* InBi (indium bismuthide) (space group P4/nmm, No. 129), under biaxial strain of +1.6% in the (001) plane: r²SCAN-L average Fermi velocity 5.917 10⁵ m/s, mean in-plane normal stress in the tension-positive convention 0.677 GPa
* AlRu3Mo4 (space group P4/mmm, No. 123): AM05 volume per atom 14.4 Å^3/atom
* Zn2AlPN4 (space group I-4): HSEsol calculated energy band gap 4.37 eV
* Ga6Sr (space group P4/mmm, No. 123): optPBE-vdW formation energy per atom -0.28 eV per atom
* NiCoLaAs2 (space group I-4m2, No. 119), -3% strain along [001], no Poisson relaxation: optB86b-vdW electronic density of states near the Fermi level (within about 0.2 eV) 0.860 states/eV per atom, spin polarization ratio near the Fermi energy -37.51 %, largest local magnetic moment (spin contribution) 0.393 μ_B, strain energy per atom 6.588 meV atom⁻¹, uniaxial stress (tension positive) -4.425 GPa
* Co4Ge (space group I4/m, No. 87): PBEsol volume per atom 10.8 Å^3/atom
* CdAg2GeTe2Se2 (space group C2, No. 5), under biaxial strain of +1.5% in the (100) plane: PBEsol volume per atom 28.5 Å^3/atom
* vacancy-ordered double perovskite rubidium hexachlorostannate: PBEsol volume per atom 28.6 Å^3/atom [observed: volume 28.94 Å³/atom (diffraction)]
* La2CCl (space group R-3m, No. 166): BEEF-vdW volume per atom 24.0 Å^3/atom [observed: volume 23.54 Å³/atom (diffraction)]
* TaTlRb2Se4 (space group I-42m, No. 121): r²SCAN+D3(BJ)-ATM static ε_r 10.6
* B2 ruthenium aluminide (space group Pm-3m, No. 221), under biaxial strain of -1.5% in the (110) plane: r²SCAN+SOC electronic density of states near the Fermi level (within about 0.2 eV) 0.724 states/eV per atom, average Fermi velocity 5.884 10⁵ m/s
* BaSiTe3 (space group P-1, No. 2): HSE06 calculated energy band gap 1.80 eV